First-principles data

| crystal | space group | system | theory | remark | result | lab value |
|---|---|---|---|---|---|---|
| PbSnO2 | I-4m2 | neutral vacant O site (site 3 of 4), relative to the pure elements, supercell of 32 atoms | rVV10 | doubtful | defect formation energy 3.89 eV | - |
| CdZnO2 | - | (11-20) slab, slab thickness of about 8 Å, surface indexed in the ordered cell | PBEsol | - | EA 5.04 eV | - |
| Y4AlGaN6 | R3 | - | PBEsol | - | electron band mass 0.33 m_e | - |
| Si2GeC | P-4m2 | - | r2SCAN | - | V/N 15.2 Å^3/atom | - |
| LaYO3 | R32 | - | WC | doubtful: it includes the strain energy of another functional's geometry | E_form -3.56 eV/atom | - |
| HfNbS4 | P-3m1 | neutral vacant Hf site, 24 atoms per supercell | rev-vdW-DF2 | - | electronic density of states near the Fermi level (within about 0.4 eV) 0.658 states/eV per atom | - |
| nickel disilicide | Fm-3m | (111) surface plane, 9.3 Å thick film | PBEsol | - | average nearest-neighbor distance 2.305 Å; separation of the film's two opposite outermost atomic planes 7.534 Å; shortest interatomic contact 2.293 Å | - |
| Ge4SSe3 | Pmc21 | - | PET-MAD-S 1.6 (machine-learned potential) | doubtful: it includes the strain energy of another functional's geometry | E_form -0.19 eV/atom | - |
| ZnAl6SnN8 | Pm | neutral N vacancy (site 3 of 6), 32-atom cell | LDA | doubtful: the moment doesn't fit the electron count, so bands are partly filled on this k-mesh | total spin magnetic moment of the cell 0.523 Bohr magnetons; maximum spin magnetic moment on a single atom 0.140 Bohr magnetons | - |
| omega-phase titanium | - | (10-10) surface plane, 18.5 Å thick film | PBEsol | doubtful: it includes the strain energy of another functional's geometry | γ_surf 2.55 J m-2 | Ti (phase not stated): mean surface energy = 1.7 J/m² (high temperature, printed temperature unit doubtful) |
| GaAl3O6 | R-3 | (11-20) surface, 7.3 Å film | PBE | doubtful: it includes the strain energy of another functional's geometry | γ_surf 1.55 J m-2 | - |
| CdZn5O6 | Pmm2 | neutral vacant O site (site 1 of 4), 24 atoms per supercell | PBE | - | computed widest gap in the density of states around EF 0.716 eV; computed energy gap between occupied and unoccupied states 0.716 eV | - |
| In6Ga2PAs7 | Pm | Te incorporated on the As sublattice (site 2 of 7), 1/14 substitution | LDA | doubtful: it includes the strain energy of another functional's geometry | substitution energy 0.40 eV | - |
| Si5Ge3 | P-43m | In incorporated on the Si sublattice (next to 4 Si), doped with 5% indium | PBEsol | - | computed widest gap in the density of states around EF 0.311 eV; computed energy gap between occupied and unoccupied states 0.000 eV | - |
| KInS2 | R-3m | (11-20) surface plane, 7.8 Å thick film | r2SCAN | - | ionization potential (IP) 5.46 eV | - |
| orthorhombic germanium selenide | - | - | HSE06 | - | computed Eg 1.12 eV | band gap = 1.1 eV (orthorhombic distorted rocksalt) |
| MnCoS2 | R-3m | - | PBE | - | V/N 14.7 Å^3/atom | - |
| lautite (CuAsS) | Pnma | (100) surface plane, 11.4 Å thick film | PBE | - | ionization potential (IP) 4.39 eV | - |
| GaAl4P3As2 | R3m | (11-20) surface plane, 5.9 Å thick film | PET-OMAD-S (machine-learned potential) | - | γ_surf 0.92 J m-2 | - |
| TiPdSi2 | Pmn2_1 | - | PBE | - | V/N 14.6 Å^3/atom | - |
| Si2N2O | Cmc21 | - | HSE06@PBE | - | computed Eg 6.50 eV | - |
| hexagonal diamond silicon | - | neutral Si interstitial, 36 atoms per supercell | r2SCAN | - | maximum atomic displacement in the host lattice 0.069 Å | - |
| AlGaCl6 | C2 | 2D sheet, number of layers: 2 | PBE+D4 | - | EA 4.15 eV | - |
| GeSe2 | C2/c | - | PBE+D3(BJ) | doubtful: it relaxed to a cell whose proportions differ from the given one's by over 8% | V/N 27.9 Å^3/atom | - |
| diamond-cubic germanium | - | - | GFN1-xTB (tight binding) | - | V/N 24.4 Å^3/atom | volume = 22.64 Å³/atom (298 K, diffraction) |
| monoclinic yttrium niobate | - | neutral vacant Y site, 24 atoms per supercell | r2SCAN | - | computed widest gap in the density of states around EF 2.527 eV; computed energy gap between occupied and unoccupied states 0.375 eV | undoped YNbO4 (C2/c): band gap = 4.4 eV (transmittance) |
| MgCdZn2O4 | Pm | - | SevenNet-0 (machine-learned potential) | - | E_form -1.64 eV/atom | - |
| NbCrN | P4/nmm | (100) surface plane, 4.5 Å thick film | vdW-DF-cx | doubtful | work function Φ 3.82 eV | - |
| PbSn2SSe2 | P-3m1 | - | PBE | without LO-TO splitting | highest-frequency Γ mode without LO–TO splitting 194 cm⁻¹ | - |
| In2GaN3 | P3m1 | (11-20) surface plane, 5.1 Å thick film | PBEsol | - | computed minimum vertical band gap 0.629 eV | - |
| Mo4SeTe7 | P3m1 | neutral vacant Mo site (site 4 of 4), 36 atoms per supercell | r2SCAN | doubtful | total spin magnetic moment of the cell 0.396 Bohr magnetons; maximum spin magnetic moment on a single atom 0.051 Bohr magnetons | - |
| Fe2SeTe | P-6m2 | (11-20) surface plane, 4.0 Å thick film | LDA | doubtful: it includes the strain energy of another functional's geometry | γ_surf 0.58 J m-2 | - |